inverse trirutile Cr2WO6 in P42/mnm, spins ferromagnetic / PBE / net spin moment: 0.67 Bohr magnetons per atom
zirconium manganese aluminum arsenide (ZrMn6Al3As3) in P-6m2, no. 187, (0001) in-plane biaxial strain of +4.5%, no out-of-plane cell relaxation / PBEsol / net spin moment: 0.95 Bohr magnetons per atom
rubidium sodium iron oxide (RbNa2FeO3) in Pnma, no. 62 / PBE+U / net spin moment: 0.00 Bohr magnetons per atom
spinel CdCr2Se4 / r2SCAN / net spin moment: 0.86 Bohr magnetons per atom [lab value: saturation moment per atom = 0.8571 μB (powder, SQUID magnetometry at low temperature)]